Calculated properties

GGA-PBEsol gives potassium magnesium yttrium nitride (KMgYN2) in #115 (at 3 GPa) (remark: without LO-TO splitting) a top zone-centre optical mode of 535 cm-1.
GFN1-xTB (tight binding) predicts that rutile titanium dioxide in #136 (+3% (100) biaxial strain, out-of-plane dimension fixed) (remark: without LO-TO splitting) has a top zone-centre optical mode of 612 cm-1. Experiment gives unstrained TiO2 (rutile, P42/mnm) a highest zone-centre phonon of 826 cm⁻¹ (Raman).
GGA-PBE predicts that Sr2SbCl in #156 (using the Ca2SbCl cell parameters) (remark: without LO-TO splitting) has a top zone-centre optical mode of 230 cm-1.
CHGNet 0.3.0 (machine-learned potential) predicts that B2 ScRu in Pm-3m (+1.5% biaxial strain in the (001) plane, other dimensions held) (remark: without LO-TO splitting) has a top zone-centre optical mode of 55 cm-1.
GGA-PBEsol gives α-rhombohedral boron (sheared by +2.4% between the [1-100] and [0001] axes) (remark: without LO-TO splitting) a top zone-centre optical mode of 1189 cm-1.
WC gives Cd2AsCl in R3m (remark: without LO-TO splitting) a top zone-centre optical mode of 211 cm-1.
PET-OMAD-S (machine-learned potential) predicts that AlB2-type ZrB2 in P6/mmm (remark: without LO-TO splitting) has a top zone-centre optical mode of 740 cm-1.
PBE+D3 gives rocksalt sodium chloride (remark: without LO-TO splitting) a top zone-centre optical mode of 151 cm-1. When NaCl (Fm-3m) is measured, the highest zone-centre phonon is 164 cm⁻¹ (film, far-infrared transmission).
MACE-MPA-0 (machine-learned potential) predicts that NiAg3 in I4/mmm (remark: without LO-TO splitting) has a top zone-centre optical mode of 172 cm-1.
PET-OMAD-S+D3(BJ) (machine-learned potential) predicts that 1T-hafnium diselenide in #164 (remark: without LO-TO splitting) has a top zone-centre optical mode of 224 cm-1.
PET-MAD-S 1.6 (machine-learned potential) gives a two-dimensional crystal of nickel dioxide (under an in-plane biaxial strain of -1.5%) (remark: without LO-TO splitting) a top zone-centre optical mode of 674 cm-1.
GGA-PBEsol gives lutetium tantalate in #115 (at 12 GPa) (remark: without LO-TO splitting) a top zone-centre optical mode of 719 cm-1.